Simulation summary

At the PBE level, InGaN2 (P63mc) (at 8 GPa) (remark: doubtful: the gap is so narrow that the bands may be inverted) shows a directional harmonic mean hole mass ⟨1/mh*⟩⁻¹ of 0.721 m₀. According to PET-OMat-S (machine-learned potential), BaTiAu4Al4 intermetallic (P4mm, No. 99) has a V/N of 21 Å³/atom. According to PBE, ordered ZnS0.5Se0.5 (F-43m, No. 216) has a ΔEf of -0.8 eV atom⁻¹. As measured, unstrained SnSe (orthorhombic (GeS-type, Pnma)) has a band gap of 0.89 eV (single crystal, 300 K, optical absorption). According to LDA (VWN), SnSe (tin(II) selenide) (Fm-3m, No. 225) (at the lattice parameters of GeSe) has a theoretical Eg of 0.0 eV. At the r²SCAN+rVV10 level, IrAl3 (P-6m2) shows a K0 of 133 GPa. At the rVV10 level, ordered W0.5Mo0.5Te2 (Pm, No. 6) shows a ΔEf of -0.1 eV atom⁻¹. At the PBEsol level, ScAlO3 (scandium orthoaluminate) (I4/mcm, No. 140) (under 8 GPa pressure) shows an electron band mass of 1.12 m₀. According to PBE, the lead molybdenum tungsten oxide Pb2MoWO8 (I-4, No. 82) (uniaxial [110] strain of -3%) has a theoretical direct gap Eg,dir of 2.957 eV.